According to r2SCAN, the (103) facet of sodium yttrium sulfide (NaY2S3) (No. 71) has an E_surf of 0.6 J/m^2.
According to r2SCAN, yttrium magnesium zirconium oxide (Y2MgZrO6) (No. 14) has a mean atomic volume of 12 Å3/atom.
At the r2SCAN+rVV10 level, the PbSnP4N8(021) surface (No. 7) (remark: perhaps lowered by a distortion) shows an E_surf of 1.4 J/m^2.
At the r2SCAN level, zincospiroffite (Zn2Te3O8) shows a calculated VBM–CBM gap of 3.9 eV. In experiments on it, the band gap is 3.75 eV (single crystal, optical absorption).
At the r2SCAN level, La47Ni15ZnC (Cm) shows a formation energy of -0.2 eV atom⁻¹.
According to r2SCAN+D4, copper telluride (CuTe) (No. 166) has a mass per unit volume of 6.58 g/cc, a decomposition energy ΔEd (compound minus competing phases) of 56 meV atom⁻¹ and a N(EF) of 0.58 per eV per atom. In the lab, CuTe (Pmmn) shows a density of 7.1 g/cm³.
According to PBEsol, the (110) facet of titanium tin oxide (Ti8SnO) (No. 20) has an E_surf of 2.1 J/m^2.
According to r2SCAN+rVV10, a neutral vacancy on the Se sublattice in barium lead selenide (Ba3PbSe4) (No. 221) has a M_tot(with vacancy) − M_tot(pristine) of 0.00 μB.
According to PBEsol, Li4Ta3W4Re3N16 (No. 38) has a formation energy of -0.9 eV atom⁻¹.
At the r2SCAN+rVV10 level, the (010) surface of PdPtSb2Se2 (Pca21) shows an E_surf of 0.5 J/m^2.
At the r2SCAN+rVV10 level, Pb2PtSn3O12 (Cmmm) shows a formation energy of -1.4 eV atom⁻¹.
According to PBEsol, iron niobium oxide (FeNb2O3) (No. 123) has a B0 of 232 GPa.
At the r2SCAN level, the CsTh6Zn2Al7Si7As2(0001) surface (No. 187) shows an E_surf of 0.4 J/m^2.
At the r2SCAN level, bismuth oxide (Bi2O3) (No. 218) shows a mean atomic volume of 18 Å3/atom. In experiments on Bi2O3 (P-421c), the volume is 16.88 Å³/atom (diffraction).
According to HSE06+D3, AgMgCdAlTe4 (No. 82) has a mean atomic volume of 31 Å3/atom.
According to r2SCAN+rVV10, LiMg3Be12HPo8Te8 (No. 1) (spin polarization neglected) has a mass per unit volume of 5.68 g/cc and a cohesion energy of 3.25 eV atom⁻¹.